{"compound": "Pb3Hf2TiO9", "space_group": "P4/mmm", "method": "PBE", "effective mass of electrons [m0]": 0.80}
{"compound": "scandium tantalate", "space_group": "Pc", "system": "+2% (010) biaxial strain", "method": "SevenNet-0 (machine-learned potential)", "V/N [Å^3/atom]": 11.5}
{"compound": "Pb2ZrTiO6", "space_group": "Pmm2", "method": "PBE", "calculated electronic band gap [eV]": 2.30}
{"compound": "TiPtSe4", "space_group": "P2/m", "method": "r2SCAN+rVV10", "remark": "doubtful", "electronic density of states near the Fermi level (within about 0.2 eV) [states/eV per atom]": 0.147}
{"compound": "lithium tantalate", "space_group": "Cmcm", "experimental value": "LiTaO3 (R3c): band gap = 4.7 eV", "method": "HSE06@PBE", "calculated electronic band gap [eV]": 5.52}
{"compound": "Ag12Sn3Sb", "space_group": "Pmm2", "system": "+0.5% uniaxial strain along [100]", "method": "PBEsol", "cell length a [Å]": 4.777, "cell length b [Å]": 5.958, "lattice parameter c [Å]": 10.28, "density [g/cm³]": 10.06, "nearest-neighbor distance averaged over all atoms [Å]": 2.920, "shortest bond length from Sb to its first coordination sphere [Å]": 2.956}
{"compound": "cubic PbTiO3", "space_group": "Pm-3m", "system": "at 4 GPa", "experimental value": "PbTiO3 (cubic, Pm-3m) at ambient pressure: a = 3.97 Å; PbTiO3 (macedonite, tetragonal perovskite, P4mm) at ambient pressure: density = 7.82 g/cm³", "method": "PBE", "cell length a [Å]": 3.938, "density [g/cm³]": 8.241, "nearest-neighbor distance averaged over all atoms [Å]": 2.132, "shortest bond length from Pb to its first coordination sphere [Å]": 2.785, "longest Pb–neighbour distance in the first coordination sphere [Å]": 2.785, "ΔV/V [%]": -2.209}
{"compound": "HfReS2Te2", "space_group": "Imm2", "system": "-1% biaxial strain in the (001) plane", "method": "PBE", "V/N [Å^3/atom]": 24.8}
{"compound": "In4PbI6", "space_group": "Pbam", "method": "PBEsol", "formation energy per atom [eV per atom]": -0.65}
{"compound": "K3ScCl6", "space_group": "Fm-3m", "method": "PBEsol", "V/N [Å^3/atom]": 30.7}
{"compound": "Y6GaC2Pb", "space_group": "P4/mmm", "method": "r2SCAN", "total DOS at the Fermi energy [states/eV per atom]": 0.301}
{"compound": "Fe6AgSn4", "space_group": "R-3m", "method": "PBEsol", "formation energy per atom [eV per atom]": 0.11}
{"compound": "BaLi2SnSe4", "space_group": "I-42m", "experimental value": "band gap = 2.18 eV (powder)", "method": "PBE0@PBE", "calculated electronic band gap [eV]": 3.18}
{"compound": "AuCuSn8", "space_group": "C222", "system": "-0.5% [010] uniaxial strain", "method": "PBE", "remark": "doubtful: the k-mesh, or the interpolation on it, may be too coarse", "mean transverse normal strain [%]": 0.159}
{"compound": "Ba2ZrPbO6", "space_group": "Fm-3m", "system": "constrained to the Ba2ZrTiO6 lattice", "method": "PBE", "calculated electronic band gap [eV]": 3.04}
{"compound": "Sr2HfZrO6", "space_group": "I4/m", "method": "SevenNet-0 (machine-learned potential)", "frequency of the lowest Γ-point optical mode (negative values denote imaginary frequencies) [cm^-1]": -82.90}
{"compound": "Sn2GeTe3", "space_group": "P-3m1", "system": "-2% (11-20) biaxial strain", "method": "PBEsol", "average in-plane normal stress (+ tensile, − compressive) [GPa]": -1.917}
{"compound": "YSc3InN5", "space_group": "I4mm", "method": "PBEsol", "cell length a [Å]": 3.258, "lattice parameter c [Å]": 22.93, "density [g/cm³]": 5.575, "nearest-neighbor distance averaged over all atoms [Å]": 2.236}
{"compound": "Ga2AlBAs4", "space_group": "P3m1", "method": "PET-OMAD-S (machine-learned potential)", "remark": "without LO-TO splitting", "highest phonon wavenumber at q = 0 (without LO–TO splitting) [cm^-1]": 595}
{"compound": "Na2VAlO4", "space_group": "C2/m", "system": "FM", "method": "r2SCAN", "remark": "doubtful: it includes the strain energy of another functional's geometry", "formation energy per atom [eV per atom]": -2.57}
{"compound": "ZrTi3CrN5", "space_group": "I4mm", "method": "MACE-MPA-0 (machine-learned potential)", "bulk elastic modulus [GPa]": 243}
{"compound": "PrFeIrSi2", "space_group": "P4/nmm", "method": "PBE", "formation energy per atom [eV per atom]": -0.72}
{"compound": "AlIn5NAs5", "space_group": "Pm", "method": "r2SCAN", "formation energy per atom [eV per atom]": -0.26}
{"compound": "ordered NiGe0.5Si0.5", "space_group": "P2_1/m", "system": "+2% (001) biaxial strain", "method": "r2SCAN", "electronic density of states near the Fermi level (within about 0.4 eV) [states/eV per atom]": 0.259}